[HSE06@PBE] zinc aluminate spinel, under an applied pressure of 12 GPa: calculated direct gap E_g,dir = 6.428 eV
[r2SCAN] V3Co (Pm-3n) (remark: without LO-TO splitting): maximum zone-center phonon frequency (no LO-TO splitting) = 379 cm^-1
[PET-OMAD-S (machine-learned potential)] fcc aluminium, under an applied pressure of 2.5 GPa: Voigt–Reuss–Hill shear modulus = 41.23 GPa, VRH-averaged elastic modulus E = 106.9 GPa, c11 = 133.6 GPa, c12 = 64.52 GPa, c44 = 46.42 GPa, Poisson's ratio (Hill) = 0.296; vs measured: Al (Fm-3m) at ambient pressure: C12 = 62.6 GPa (single crystal, 293 K, ultrasonic), Poisson's ratio = 0.34; Al (cubic, Fm-3m) at ambient pressure: C11 = 107 GPa (single crystal, 298 K), C44 = 28.21 GPa (single crystal); Al (fcc, Fm-3m) at ambient pressure: shear modulus = 27 GPa, Young's modulus = 72 GPa (293 K)
[PET-OMat-S (machine-learned potential)] ordered RuGe₀.₅Si₀.₅ (P4/mmm): Voigt–Reuss–Hill shear modulus = 95.28 GPa, VRH-averaged elastic modulus E = 250.7 GPa, c11 = 439.7 GPa, c12 = 117.5 GPa, c13 = 126.1 GPa, c33 = 418.5 GPa